Calculated properties

Compound & Symmetry & System & Method & Remark & Result & lab value \\
\hline
β-trigermanium tetranitride & - & +1% isotropic strain within the (0001) plane & DFT (PBE) & - & lattice strain Δd/d0 of the (0001) planes -0.434 % & - \\
AuGaSeTe & - & 2D slab & DFT (PBEsol) & doubtful & workfunction 4.72 eV & - \\
LiAgH₂ & I4₁/amd & - & rev-vdW-DF2 & doubtful: it includes the strain energy of another functional's geometry & formation energy -0.04 eV atom⁻¹ & - \\
ZrTiP₂Cl₂ & - & 2D slab & DFT (LDA) & doubtful & electron affinity 4.93 eV & - \\
Nb₃Co₃Ge₂Si & P6̄2m & - & DFT (PBE) & doubtful & total magnetic moment per atom 0.16 Bohr magnetons per atom & - \\
MoTi2C2Si & P-6m2 & - & AM05 & doubtful: the average over energy may be far from the value at the Fermi level itself, and can even change the other way & electronic density of states near the Fermi level (within about 0.4 eV) 0.426 states/eV per atom & - \\
rock-salt yttrium monoantimonide & Fm3̄m & - & DFT (PBE) & - & electronic density of states near the Fermi level (within about 0.2 eV) 0.143 states/eV per atom; shear modulus (VRH average) 35.21 GPa; VRH-averaged elastic modulus E 88.77 GPa; elastic modulus C11 148.6 GPa; elastic modulus C12 18.42 GPa; elastic modulus C44 22.73 GPa & - \\
Li2PbTeO6 & R3 & - & revTPSS & doubtful & orientationally averaged effective hole mass (harmonic average) 2.314 mₑ & - \\
In₄AlAs₅ & Cm & +3% axial strain in the [010] direction & PET-OMAD-S (machine-learned potential) & - & E_strained − E_unstrained 5.200 meV atom⁻¹; stress along the uniaxial loading direction (positive for tension) 2.013 GPa & - \\
Ga₂PAs & P4̄m2 & - & PET-OMAD-S (machine-learned potential) & without LO-TO splitting & highest optical phonon frequency at Γ 352 cm-1 & - \\
LiCo₃Al₂O₈ & R3m & - & PBE+U & - & a 5.668 angstrom; cell length c 13.83 angstrom & - \\
NbVSe₄ & P6̄m2 & - & DFT (LDA) & - & theoretical band-gap energy 0.00 eV & - \\
sphalerite (zinc monosulfide) & - & +1.6% isotropic strain within the (001) plane & DFT (PBEsol) & - & orientationally averaged effective hole mass (harmonic average) 0.349 mₑ; E_strained − E_unstrained 2.582 meV atom⁻¹; mean in-plane stress (negative in compression) 1.422 GPa & unstrained ZnS (zincblende, F-43m): hole mass = 0.59 m_e (300 K) \\
Ga4As3Bi & Pmm2 & at 8 GPa & DFT (LDA) & - & theoretical band-gap energy 0.00 eV & - \\
Li₂FeCuO₄ & I4̄m2 & -0.5% axial strain in the [001] direction & DFT (PBEsol) & - & volume per atom 8.4 Å³/atom & - \\
Zr₃Nb₂O₁₀ & C2/m & - & DFT (PBEsol) & - & ρ 6.506 g cm⁻³; ⟨dNN⟩ 2.152 angstrom; a 11.78 angstrom; unit-cell parameter b 3.558 angstrom; cell length c 8.687 angstrom; lattice parameter β (conventional cell) 119.7 ° & - \\
Ni₃Ge₅As₆ & I4̄3m & - & DFT (PBE) & - & formation energy 0.04 eV atom⁻¹ & - \\
CuC5N3H4S & P21 & +0.5% biaxial strain in the (001) plane & PBE+D3(BJ) & - & volume per atom 11.4 Å³/atom & unstrained CuC5N3H4S (P21): volume = 12.08 Å³/atom (293 K, diffraction) \\
Mo₄S₅Se₃ & P3m1 & +2% isotropic strain within the (0001) plane & HSE06@PBE & - & theoretical band-gap energy 0.69 eV & - \\
PdAuGe2 & Pmn21 & - & DFT (PBEsol) & - & formation energy -0.23 eV atom⁻¹ & - \\
YSc₃AlN₅ & I4mm & - & DFT (PBEsol) & - & softest optical mode frequency at q = 0 (negative if unstable) -169.8 cm-1 & - \\
NbWSe4 & - & sheet & DFT (PBEsol) & - & ⟨dNN⟩ 2.536 angstrom; out-of-plane distance between the outermost atoms 3.399 angstrom; a 3.353 angstrom; unit-cell parameter b 5.803 angstrom; average nearest-neighbor distance at the 3-coordinate Se site 2.554 angstrom & - \\
Mo₄FeSe₈ & F4̄3m & - & DFT (PBE) & - & total magnetic moment per atom 0.27 Bohr magnetons per atom & - \\
WMoSe4 & C2/m & -1.5% uniaxial strain along [010] & PBE+D3(BJ) & doubtful & effective mass of electrons 0.47 mₑ & - \\
WZrSSe₃ & P3m1 & in the unit cell of WMoSSe₃ & PBE+D3(BJ) & - & theoretical band-gap energy 0.00 eV & - \\
In₂GaSe₂S & - & 2D slab, +1.5% uniaxial strain along the shortest lattice vector & DFT (PBEsol) & - & in-plane strain perpendicular to the loading direction -0.422 % & - \\
CaBe2Ge2-type ThNi₂P₂ & - & +2.25% equibiaxial strain in (100), other strain components zero & DFT (r2SCAN) & - & electronic density of states near the Fermi level (within about 0.2 eV) 0.430 states/eV per atom; E_strained − E_unstrained 16.86 meV atom⁻¹; mean in-plane stress (negative in compression) 7.489 GPa & - \\
CrMnAs₂ & P3̄m1 & - & SevenNet-l3i5 (machine-learned potential) & - & compression modulus 101 GPa & - \\
NbTa₂O₆ & P3̄m1 & +2.4% isotropic strain within the (0001) plane & WC & - & electronic density of states near the Fermi level (within about 0.2 eV) 0.486 states/eV per atom & - \\
beta-germanium(II) telluride & - & - & DFT (PBEsol) & - & theoretical band-gap energy 0.16 eV & GeTe (R3m): optical gap = 0.8 eV (crystalline, approximate absorption edge, probably Burstein-shifted above the true gap) \\
CoCuSi₂As₂ & R3m & - & DFT (PBE) & doubtful: it includes the strain energy of another functional's geometry & formation energy 0.11 eV atom⁻¹ & - \\
hexagonal diamond Si & P63/mmc & - & DFT (PBE) & - & shear modulus (VRH average) 61.24 GPa; VRH-averaged elastic modulus E 149.3 GPa; total energy with respect to the diamond structure 11.36 meV atom⁻¹; VRH Poisson's ratio 0.219; empirically estimated Vickers hardness 9.247 GPa & Si (Fd-3m): shear modulus = 66.5 GPa, Young's modulus = 163 GPa, Poisson's ratio = 0.28 (298 K); Si (cubic, Fd-3m): Knoop hardness = 1150 kgf/mm² (298 K) \\